DFT results

Task: estimate the DFT-PBEsol result for ordered ZnSe0.5Te0.5 (P3m1, No. 156).
Answer: hole eff. mass (directional harmonic avg.) 0.206 mₑ, G_VRH 25.15 GPa, Young's modulus E in the Hill approximation 65.66 GPa, elastic constant C11 91.15 GPa and elastic constant C12 41.57 GPa

Q: What does PET-OMat-S (machine-learned potential) give for InGa2Sb3 (I-4m2, No. 119)?
A: The volume per atom is 32 Å³ per atom.

Q: What does DFT (LDA) give for Ta3Mo (P4/mmm, No. 123)?
A: The volume per atom is 17 Å³ per atom.

Task: estimate the PW91 result for TaMoC2 (P4/mmm, No. 123).
Answer: volume per atom 11 Å³ per atom

Q: What does DFT (LDA) give for FeCo2Ni3 (P4mm, No. 99)?
A: The net magnetic moment μ is 1.2 μ_B/atom.

Experimentally, Cs2O (R-3m) has a formation enthalpy of -81 kcal/mol (298 K).
Q: What does DFT (LDA) give for Cs2O (Pnma, No. 62) (remark: doubtful: it includes the strain energy of another functional's geometry)?
A: The ΔHf is -1.2 eV/atom.

Task: estimate the DFT-PBEsol result for InCuO (Cmme, No. 67).
Answer: a-axis lattice constant 5.944 Å, lattice parameter b 8.503 Å, unit cell dimension c 4.042 Å, crystallographic density Dx 6.319 g cm⁻³ and mean NN distance 1.992 Å

Experimentally, WSe2 (P63/mmc) has a band gap of 1.16 eV (single crystal, indirect, photocurrent spectroscopy).
Q: What does vdW-DF-C09 give for 2H-WSe2 (P63/mmc)?
A: The theoretical electronic band gap is 0.9 eV.

Q: What does PW91 give for SnZrTi2O8 (Pmm2) (at 6 GPa)?
A: The theoretical direct band gap is 2.321 eV.

Q: What does revPBE give for Mo3Cr3Si2 (R32, No. 155) (+3% uniaxial deformation along [0001])?
A: The density of states within about 0.2 eV of the Fermi energy is 0.645 states/eV per atom.

Task: estimate the PBEsol+U result for CaMnF4 (I4/mcm, No. 140) (+2.4% (001) biaxial strain, out-of-plane dimension fixed).
Answer: theoretical electronic band gap 3.5 eV

Task: estimate the SevenNet-l3i5+D3(BJ) (machine-learned potential) result for AgH4InO4 (P2/m) (remark: without LO-TO splitting).
Answer: maximum zone-center phonon frequency (no LO-TO splitting) 3729 cm^-1

Q: What does RPBE give for InGaO3 (R32, No. 155) (biaxially strained by +2.4% in the (0001) plane) (remark: doubtful)?
A: The hole eff. mass (directional harmonic avg.) is 1.744 mₑ.

Task: estimate the PW91 result for ordered Sc0.5Al0.5N (R3m, No. 160) (biaxially strained by +1.5% in the (10-10) plane).
Answer: orientationally averaged electronic relative permittivity εr,∞ 5.943 and orientationally averaged refractive index in the long-wavelength limit 2.438

Q: What does DFT-r2SCAN give for Zr4C3N (Pm-3m, No. 221)?
A: The ΔHf is -1.3 eV/atom.

Q: What does DFT-r2SCAN give for CsHgAs3O6 (R3, No. 146) (remark: doubtful)?
A: The average electron effective mass is 1.02 mₑ.

Task: estimate the DFT-PBE result for BaIn2 (P4/nmm) (remark: doubtful: it includes the strain energy of another functional's geometry).
Answer: ΔHf -0.4 eV/atom

In experiments on CoFe0.5Al0.5 (Pm-3m), the ordered moment is 2.68 μB (film, 10 nm, for Fe, 300 K, XMCD sum rules).
Q: What does DFT-r2SCAN give for full-Heusler Co2FeAl (lattice fixed to that of Co2FeSi)?
A: The average Fermi velocity is 6.920 10⁵ m/s and the maximum local spin moment is 2.902 μB.

Q: What does DFT-PBE give for LaY (P-6m2, No. 187) (at 2 gigapascals)?
A: The volume per atom is 34 Å³ per atom.

Task: estimate the HSE06@PBE result for ordered In0.4Ga0.4Al0.2As (Cm, No. 8) (+1.5% [001] uniaxial strain, lateral dimensions fixed).
Answer: theoretical electronic band gap 0.7 eV

Task: estimate the DFT-PBEsol result for ordered Hf0.4Zr0.6O2 (C2/m, No. 12).
Answer: average electron effective mass 0.86 mₑ

Measurements on SrAgAs (P63/mmc) find a volume of 24.55 Å³/atom (diffraction).
Task: estimate the DFT-r2SCAN result for SrAgAs (P63/mmc, No. 194).
Answer: volume per atom 25 Å³ per atom

Task: estimate the DFT (LDA) result for diamond (C) (-1% uniaxial deformation along [001]).
Answer: energy difference ΔE with respect to the unstrained lattice 1.920 meV per atom and tension-positive uniaxial stress -10.78 GPa

Task: estimate the SCAN result for MoAs (I41md, No. 109).
Answer: theoretical electronic band gap 0.0 eV

Task: estimate the DFT-PBE result for VTaO4 (P21, No. 4).
Answer: hole eff. mass (directional harmonic avg.) 2.654 mₑ

Task: estimate the SevenNet-0 (machine-learned potential) result for BaPbHf2O6 (P4/mmm).
Answer: elastic constant C44 74.09 GPa, Poisson's ratio (Hill) 0.276, aggregate compressional wave velocity VP 5.566 km s⁻¹, polycrystalline transverse sound velocity 3.098 km s⁻¹ and θD from elastic constants 420.2 K

Task: estimate the WC result for ordered Ga0.25Al0.75P0.25As0.75 (Cm, No. 8).
Answer: hole eff. mass (directional harmonic avg.) 0.223 mₑ

Q: What does DFT (LDA) give for HfSnS4 (P-3m1, No. 164) (+2.4% (0001) biaxial strain, out-of-plane dimension fixed)?
A: The theoretical electronic band gap is 0.7 eV.

Q: What does DFT-PBEsol give for Ga5BAsSb5 (Pmm2, No. 25)?
A: The ΔHf is 0.0 eV/atom.

Q: What does MACE-MPA-0 (machine-learned potential) give for Ti5C2N3 (I4/mmm, No. 139)?
A: The wavenumber of the lowest-lying optical phonon at the Brillouin zone centre (negative if imaginary) is 153.2 cm^-1.

Task: estimate the DFT (LDA) result for TiS2 (P-3m1, No. 164) (biaxially strained by -1.2% in the (0001) plane).
Answer: density of states within about 0.2 eV of the Fermi energy 0.226 states/eV per atom, average Fermi velocity 4.260 10⁵ m/s, energy difference ΔE with respect to the unstrained lattice 3.176 meV per atom and average in-plane stress (σxx + σyy)/2 (tensile > 0) -2.486 GPa

Task: estimate the DFT-PBEsol result for PdCdIn8 (C222, No. 21).
Answer: volume per atom 25 Å³ per atom